| compound | space group | system | method | remark | result | lab value |
|---|---|---|---|---|---|---|
| Mg2SSe | I41/amd | - | PBEsol | - | calculated smallest direct gap 2.228 eV | - |
| TiSTe | P3m1 | +3.6% isotropic strain within the (0001) plane | r²SCAN+D3(BJ) | doubtful: the gap is so narrow that the bands may be crossed or inverted | calculated smallest direct gap 0.295 eV | - |
| SnWO₅ | C2 | uniaxial strain ε = +1% along [010] | GW (G0W0@HSE06) | - | calculated smallest direct gap 4.583 eV | - |
| ordered Hf₀.₅Zr₀.₅S₂ | P3̄m1 | - | HISS+SOC | - | calculated smallest direct gap 2.788 eV; reciprocal of the direction-averaged inverse hole effective mass 0.781 m₀ | - |
| In₂AlB₂N₅ | R3m | - | PBEsol | - | calculated smallest direct gap 0.624 eV | - |
| SrSbO3 | C2/m | on the lattice of SrBiO3 | revM06 | - | calculated smallest direct gap 4.594 eV; median of the energy distribution of optical transitions 9.054 eV | - |
| β-InSe | P6₃/mmc | +2.25% shear, axes [112̄0] and [11̄00] | vdW-DF3-opt1 | - | calculated smallest direct gap 0.409 eV | unstrained InSe (P63/mmc): band gap 1.27 eV (300 K, optical absorption) |
| Pb2Cd2BeSe5 | Cm | - | HSE06 | - | calculated smallest direct gap 2.101 eV | - |
| Ge₂S₃H₂ | R3̄ | - | GW (G0W0@r²SCAN) | - | calculated smallest direct gap 4.727 eV | - |
| PbSb₂S₄ | R3̄m | - | rev-vdW-DF2 | - | calculated smallest direct gap 0.418 eV | PbSb2S4 (zinkenite, F5_6 orthorhombic, Pnma): band gap 1.38 eV (77 K, photoconductivity spectra) |
| Ca2LaNaSe4 | Cmmm | on the lattice of Ca2LaAgSe4 | HSE12s | - | calculated smallest direct gap 2.796 eV | - |
| CTe₂ | Pbcn | -1.6% isotropic strain within the (001) plane | HSEsol | - | calculated smallest direct gap 1.423 eV; reciprocal of the direction-averaged inverse hole effective mass 0.429 m₀ | - |
| ordered Ga₀.₁₂₅Al₀.₈₇₅P₀.₂₅As₀.₇₅ | Pm | - | HSE06 | - | calculated smallest direct gap 2.113 eV | - |
| AgGaTe2 | I-42d | at 1 GPa | HSE06 | - | calculated smallest direct gap 1.263 eV | AgGaTe2 (I-42d) at ambient pressure: band gap 1.15 eV |
| Pb₃ZnS₄ | P4/mmm | - | B3PW91 | - | calculated smallest direct gap 1.256 eV | - |
| Cd₆S₂Se₃Te | Pm | +1.6% [001] uniaxial strain, lateral dimensions fixed | HSE06@PBE | - | calculated smallest direct gap 1.005 eV | - |